Calculated properties

NaBiO3 (R3c), started as R3c / HSE06@PBE / calculated band gap 1.41 eV [measured: NaBiO3 (R-3): band gap = 2.6 eV]
NbCsO3 (Amm2) / DFT (PBEsol) (remark: doubtful: it relaxed to a cell whose proportions differ from the given one's by over 8%) / volume per atom 17.1 A^3/atom [measured: NbCsO3 (P21/c): volume = 18.67 Å³/atom (diffraction)]
Dion–Jacobson layered perovskite Nb2LaCsO7, -2% [100] uniaxial strain / DFT (PBE) / hole eff. mass (directional harmonic avg.) 1.493 m0 / strain energy per atom 4.249 meV/atom / σ (uniaxial, tension positive) -4.024 GPa
NbInBa4O8 (C2/m), biaxial ε∥ = +3%, (100) plane / MACE-MPA-0 (machine-learned potential) / strain energy per atom 13.67 meV/atom / average in-plane stress (σxx + σyy)/2 (tensile > 0) 3.976 GPa
W3Mo5N8 (Cm), +2% biaxial strain in the (001) plane / PET-MAD-S 1.6 (machine-learned potential) / volume per atom 10.4 A^3/atom
SnSiO4 (Cmmm), +0.5% biaxial strain in the (010) plane / DFT (PBEsol) / static εr 13.1
ordered Si0.5Sn0.5 (Fm-3m), (001) plane strained biaxially by +1.5%, remaining dimensions unchanged / MACE-MPA-0 (machine-learned potential) (remark: without LO-TO splitting) / maximum zone-center phonon frequency (no LO-TO splitting) 177 cm^-1
ordered Mg0.5Cd0.25Zn0.25S (I-42m), biaxial ε∥ = +1.2%, (001) plane / DFT (PBE) / calculated band gap 2.23 eV